Calculated properties

Calculations on Pb2ZrTiO6 [P4/mmm] (on the lattice of Ba2ZrTiO6) with MACE-MPA-0 (machine-learned potential) (remark: without LO-TO splitting) yield a top zone-centre optical mode of 699 cm⁻¹.

With HSEsol, we obtain for dirubidium hexafluoromanganate [No. 225] (biaxially strained by -0.8% in the (111) plane) a largest single-site spin moment (m_max) of 2.894 μB.

With r2SCAN+D3(BJ)-ATM, we obtain for cesium silicofluoride [No. 225] a lowest q = 0 optical phonon frequency ν_opt (minus sign if imaginary) of 68.57 cm⁻¹, a one-third of the trace of the high-frequency dielectric tensor of 1.984, a n_avg (long-wavelength limit, mean over directions) of 1.409 and an optical anisotropy Δn (ne − no) of 0.000. In experiments on it, the refractive index is 1.38 (at 589.3 nm).

With HSE06 hybrid DFT, we obtain for RbV2O5 [Pmmn] a magnetic moment of 0.12 μ_B/atom.

Calculations on ZrNbCN [P4mm] (+1.5% uniaxial strain along [001]) with revPBE yield a D(E) averaged from about 0.4 eV below to about 0.4 eV above EF of 0.385 states/eV per atom.

With rev-vdW-DF2, we obtain for WSbF [No. 187] (remark: doubtful) a D(E) averaged from about 0.2 eV below to about 0.2 eV above EF of 1.042 states/eV per atom.

Calculations on WZrO5 [No. 6] with DFT (PBEsol) yield a directionally averaged hole effective mass (harmonic mean) of 1.970 mₑ.

With DFT (PBEsol), we obtain for Hf3ZrO8 [Pmm2] (+2.25% biaxial strain in the (100) plane) a directionally averaged hole effective mass (harmonic mean) of 1.211 mₑ and an avg. in-plane stress (+ = tension) of 5.995 GPa.

Calculations on Ta3WO8 [No. 65] with DFT (PBE) yield an a-axis length of 7.049 Å, a b-axis lattice constant of 7.084 Å, a unit-cell edge length c of 5.694 Å, a ρ of 9.983 g/cm³, a mean distance to the closest neighbouring atom of 2.017 Å and a minimum first-shell distance around Ta of 2.024 Å.

Calculations on NiPd3GeSi3 [No. 6] with DFT (PBEsol) yield a D(E) averaged from about 0.2 eV below to about 0.2 eV above EF of 0.274 states/eV per atom.

With DFT (PBEsol), we obtain for Sn2SiGeO8 [No. 65] (at 2 GPa) an average electron effective mass of 0.23 mₑ.

Calculations on aphthitalite (NaK3S2O8) (at 7.5 GPa) with DFT (PBEsol) yield a V/N of 12.5 Å^3/atom. In the lab, NaK3S2O8 (P-3m1) at ambient pressure shows a volume of 14.59 Å³/atom (diffraction).

Calculations on BaPI [No. 9] (biaxially strained by +2.4% in the (100) plane) with DFT (PBEsol) yield a longest center-to-vertex distance in the Ba coordination polyhedron of 3.512 Å and a strain perpendicular to the (100) plane of -2.914 %.

Calculations on AuNi7 [No. 225] with DFT (PBEsol) (remark: doubtful) yield a magnetic moment of 0.50 μ_B/atom.

Calculations on AlGa2In3Sb6 [No. 156] (P3m1 ordered phase, 25% dissimilar pairs) with MACE-MPA-0 (machine-learned potential) yield a V/N of 32.9 Å^3/atom.

Calculations on YReRu2Si2 [Cmmm] (+1% uniaxial strain along [100]) with DFT (PBE) yield a longest center-to-vertex distance in the Re coordination polyhedron of 2.721 Å and a strain averaged over the two transverse directions of -0.224 %.

Calculations on tr3-calcium disilicide with DFT (PBEsol) (remark: without LO-TO splitting) yield a top zone-centre optical mode of 419 cm⁻¹. As measured, CaSi2 (layered Zintl phase, R-3m) has a highest zone-centre phonon of 415 cm⁻¹ (powder, Raman spectroscopy).

Calculations on AlPO4 [I-4] with DFT (PBEsol) yield a directionally averaged hole effective mass (harmonic mean) of 4.200 mₑ.

With DFT-LDA, we obtain for AlBN2 [No. 160] (biaxially strained by -1% in the (0001) plane) a ΔE vs. the undeformed cell of 3.178 meV/atom and an avg. in-plane stress (+ = tension) of -6.298 GPa.

With PBE+D3(BJ), we obtain for ZrPtS4 [P2/m] a V/N of 19.7 Å^3/atom.

With HSE06@PBE, we obtain for Zr3Ge3N8 [No. 146] (cell parameters taken from Zr3Si3N8) a computed direct gap Eg,dir of 3.688 eV.

With DFT (PBE), we obtain for AlMg [No. 166] an a-axis length of 3.031 Å, a unit-cell edge length c of 14.69 Å, a ρ of 2.186 g/cm³ and a mean distance to the closest neighbouring atom of 3.010 Å.

With MACE-MPA-0 (machine-learned potential), we obtain for InCuO [Aem2] a heat of formation of -0.56 eV atom⁻¹.

Calculations on rock-salt lead monotelluride [No. 225] with PET-OMat-S (machine-learned potential) yield a V/N of 35.5 Å^3/atom. Experiment gives it a volume of 33.90 Å³/atom (diffraction).